Calculated properties

ordered W0.5Mo0.5 (space group Ama2, no. 40), (010)-plane biaxial strain: -0.8% by MACE-MPA-0 (machine-learned potential) => total energy per atom referenced to zero strain 1.787 meV atom⁻¹, avg. in-plane stress (+ = tension) -2.293 GPa
CuTe2Cl, freestanding sheet by HSE06+D3(BJ) => CBM depth below vacuum 4.0 eV
KNaVF6 (space group F-43m, no. 216) by MACE-MPA-0 (machine-learned potential) => polycrystalline longitudinal sound velocity 4.307 km/s, shear sound speed (polycrystalline) 2.424 km/s, Debye temperature ΘD from the average sound velocity 313.2 K
CoAl2 (space group Fddd, no. 70) by PW91 (remark: doubtful: it includes the strain energy of another functional's geometry) => formation energy per atom -0.5 eV/atom
MnCoPt3Ni3 (space group P-4m2, no. 115), (001)-plane biaxial strain: -0.75% by PBEsol => N(E) within ~0.2 eV of EF 1.325 states/eV per atom, spin polarization near the Fermi level -47.73 %, maximum local spin moment 3.033 μ_B
Sn2SbPCl2, sheet by MACE-MPA-0 (machine-learned potential) => formation energy per atom -0.4 eV/atom
V2TaNbO8 (space group Pm), spins ferromagnetic by PBE (remark: doubtful: it includes the strain energy of another functional's geometry) => formation energy per atom -2.5 eV/atom
TaMoS4 (space group C2/m), -1.5% uniaxial strain along [010] by PBE+D3(BJ) (remark: doubtful) => N(E) within ~0.4 eV of EF 0.428 states/eV per atom
ZrWMo (space group Imma, no. 74), (001)-plane biaxial strain: +1% by MACE-MPA-0 (machine-learned potential) => total energy per atom referenced to zero strain 2.955 meV atom⁻¹, avg. in-plane stress (+ = tension) 2.545 GPa
L12 FeCu3 (space group Pm-3m) by MACE-MPA-0 (machine-learned potential) (remark: not the ground state) => lowest optical phonon frequency at Γ (imaginary shown as negative) 150.9 cm^-1
Cd2AsI (space group P-6m2), at 0.5 GPa by LDA => N(E) within ~0.2 eV of EF 0.252 states/eV per atom, avg. Fermi velocity vF 4.971 10⁵ m/s
Sc5InN6 (space group C2/m), +1.6% biaxial strain in the (001) plane by PBE => maximum first-shell In–neighbour separation r_max 2.374 angstrom, out-of-plane strain ε⊥ for the (001) orientation -1.036 %
SnO, freestanding sheet, +1.5% in-plane uniaxial strain perpendicular to the shortest lattice vector by PBE => total energy per atom referenced to zero strain -0.048 meV atom⁻¹, uniaxial stress (tension positive) -0.037 N/m
MnCrOS (space group Pm, no. 6) by PBE => mass density 4.539 g/cc, average distance from each atom to its closest neighbor 2.038 angstrom, unit-cell parameter a 5.893 angstrom, b lattice parameter 3.257 angstrom, lattice constant c 5.926 angstrom, lattice parameter β (conventional cell) 94.50 °
Sr2ScNbO6 (space group I4/m, no. 87), ε_[100] = +3%, uniaxial by rVV10 (remark: doubtful: the result may have an error that comes from the set-up or the analysis) => average electron effective mass 0.77 m_0
In2CS (space group R3m, no. 160) by PET-OMat-S (machine-learned potential) => average volume per atom 21 A^3/atom
rock-salt CrN (space group Fm-3m) by LDA (remark: not the ground state) => elastic stiffness c44 78.03 GPa, maximum local spin moment 1.258 μ_B, Voigt-Reuss-Hill Poisson ratio ν_VRH 0.343, polycrystalline longitudinal sound velocity 8.603 km/s, shear sound speed (polycrystalline) 4.208 km/s, Debye temperature ΘD from the average sound velocity 704.9 K [expt.: ordered moment = 2.4 μB (for Cr, in the orthorhombic phase below the Néel point, by neutron diffraction); CrN (Fm-3m): Poisson's ratio = 0.22 (film)]
CaIn (space group Pm-3m, no. 221), ε_[111] = +1%, uniaxial by r2SCAN => average volume per atom 29 A^3/atom
Ti2PtNiSi2 (space group Pmn21), +1.5% biaxial strain in the (010) plane, other dimensions held by PBEsol => N(E) within ~0.4 eV of EF 0.509 states/eV per atom, total energy per atom referenced to zero strain 8.497 meV atom⁻¹, avg. in-plane stress (+ = tension) 6.600 GPa
LiNbSO (space group Pmm2, no. 25), ε_[100] = -1.6%, uniaxial by r2SCAN => N(E) within ~0.2 eV of EF 0.285 states/eV per atom, avg. Fermi velocity vF 2.916 10⁵ m/s
B2 YZn (space group Pm-3m) by PBE => Debye temperature ΘD from the average sound velocity 284.2 K [expt.: Debye temperature = 307 K (from the elastic constants, on a single crystal)]
SnCdHgSe3 (space group P3m1, no. 156) by PET-OMat-S (machine-learned potential) => average volume per atom 33 A^3/atom
cubic K3Bi, ε_[110] = +2%, uniaxial by PBE0 => theoretical energy gap 1.3 eV
Ge4C (space group I-4m2, no. 119) by GFN1-xTB (tight binding) (remark: without LO-TO splitting) => highest-frequency Γ mode without LO–TO splitting 462 cm^-1